Calculations on ordered Mg0.5Zn0.5Se (R3m) with MACE-MPA-0+D3(BJ) (machine-learned potential) yield a heat of formation of -0.95 eV atom⁻¹. Calculations on Ti4PdPt3Sn2Si2 (Cmm2) with rSCAN yield a cell volume per atom of 18.2 Å³/atom. Calculations on the (0001) facet of FeCo2 (P-3m1) (film 12.3 angstroms in thickness) with DFT (PBE) yield a net magnetization of 1.96 μB per atom. With DFT (PBE), we obtain for the (1 0 0) facet of stannic oxide (I4/m) (film 10.8 angstroms in thickness) a surface energy per unit area of 0.76 J/m2. With DFT (PBE), we obtain for MnSnGe (P4/nmm) (remark: not the ground state) a calculated VBM–CBM gap of 0.00 eV. With revTPSS, we obtain for a bromine dopant on a sulfur site (next to 6 Mg) in Cd4Mg2S3Se3 (P-3m1) (1 of 9 replaced) a density of states within about 0.4 eV of the Fermi energy of 0.055 states/eV per atom. With PET-OMat-S (machine-learned potential), we obtain for FePtNi2 (Pmmm) (remark: without LO-TO splitting) a maximum zone-center phonon frequency (no LO-TO splitting) of 244 cm^-1. With DFT (PBE), we obtain for the (11-20) surface of Si3Ge2Sn (P3m1) (8.1 Å film, hydrogen-capped) a surface energy referenced to the bulk and molecular H2 of 0.139 J/m2. With DFT (r2SCAN), we obtain for the (11-20) facet of Ge3C (P-6m2) (film 3.6 angstroms in thickness) (remark: doubtful) a density of states within about 0.2 eV of the Fermi energy of 0.365 states/eV per atom. Calculations on TiGe2O6 (C2) with SCAN (remark: doubtful: it includes the strain energy of another functional's geometry) yield a mixing energy relative to TiO2 and GeO2 in the P3221 structure of -1.466 meV atom⁻¹. Calculations on the (10-10) facet of delta′-niobium mononitride (P63/mmc) (film 10.2 angstroms in thickness) with DFT (PBE) yield a surface energy per unit area of 2.27 J/m2. With DFT (PBEsol), we obtain for YInGa4Sc2N8 (I-4m2) a heat of formation of -0.83 eV atom⁻¹. With DFT (r2SCAN), we obtain for the (1 0 0) facet of B27 titanium monosilicide (film 6.5 angstroms in thickness) (remark: doubtful: it includes the strain energy of another functional's geometry) a surface energy per unit area of 2.40 J/m2. With PET-MAD-S 1.6 (machine-learned potential), we obtain for the (0001) facet of hcp metallic rhodium (P63/mmc) (film 8.8 angstroms in thickness) a surface energy per unit area of 2.33 J/m2. Calculations on neutral interstitial bromine in matlockite-type BaFBr (P4/nmm) (24 atoms/cell) with r2SCAN+rVV10 yield a calculated widest DOS gap near the Fermi level EF of 3.380 eV and a calculated gap between the highest occupied and lowest unoccupied levels of 0.000 eV. Measurements on undoped BaFBr (P4/nmm) find a band gap of 8.3 eV (excitation spectrum threshold). With HSE06@PBE, we obtain for the (0001) facet of InGaO3 (R-3) (film 19.1 angstroms in thickness) a calculated VBM–CBM gap of 3.04 eV. Measurements on bulk InGaO3 (β-Ga2O3 type, C2/m) find a band gap of 3.3 eV (approximate). Calculations on a neutral selenium monovacancy in ordered Ta0.5Nb0.5SSe (P-6m2) (24-atom host supercell, chemical potentials taken from the elemental phases) with PBE+D3(BJ) yield a formation energy E_f of 2.47 eV. With DFT (PBE), we obtain for a neutral Co vacancy in fluorite-type CoSi2 (Fm-3m) (24-atom cell) an avg. 1NN radial relaxation around the defect (+ outward, − inward) of -0.023 Å and a maximum host-atom displacement of 0.023 Å. With PBE+D3(BJ), we obtain for a sheet of Hf2ZrS5Te (Cm) (1 layer) (remark: doubtful) an ionization potential of 5.11 eV. Calculations on the (11-20) facet of ordered AlAs0.5Sb0.5 (P3m1) (film 4.2 angstroms in thickness) with PET-OMat-S (machine-learned potential) yield a surface energy per unit area of 0.45 J/m2. Calculations on SrHfNb2O8 (Cm) with SevenNet-0+D3(BJ) (machine-learned potential) yield a highest Γ-point phonon frequency of the simulation cell of 882.7 cm^-1. Calculations on the (1 0 0) facet of GaAl2P3 (I-4m2) (film 7.8 angstroms in thickness) with DFT-LDA yield a calculated minimum direct energy gap of 1.691 eV. Calculations on the (11-20) facet of ordered WGe0.5Si0.5 (P-6m2) (film 9.4 angstroms in thickness) with DFT (PBEsol) yield a mean nearest-neighbour distance of 2.497 Å, a z_max − z_min of the slab's atomic positions of 8.468 Å and a minimum interatomic distance of 2.397 Å. Calculations on a 2D form of ordered Zr0.5Ti0.5Te1.5Se0.5 with DFT (PBE) yield a heat of formation of -0.88 eV atom⁻¹.